First-principles data

Crystal, Symmetry, Case, Functional, Calculated bandgap energy [eV], measured
monoclinic SrY₂Se₂S₂, P2/m, 3/3 SL, HSE06, 2.3, -
orthorhombic Y₄Ru₂Zn₂BC, Pmma, 2/2 SL, HSE06, 0.0, -
boron monoselenide, -, "sheet, 180°-twisted bilayer, Se-on-Se stacking", rVV10, 2.4, -
KBiSTe, P21/m, -, RS-DDH, 1.7, -
orthorhombic Cs₂PdBiSb, Amm2, 1/1 SL, HSE06, 1.2, -
trigonal CaMg₂S₃, P-3m1, -, HSE06, 3.9, -
tetragonal CaCdO₂, P4/nmm, 2/2 SL, GW (G0W0@r2SCAN), 2.5, "Cd0.5Ca0.5O (alloy, Fm-3m): optical gap 2.83 eV"
tetragonal Ti₂Au, I4/mmm, -, mBEEF, 0.0, -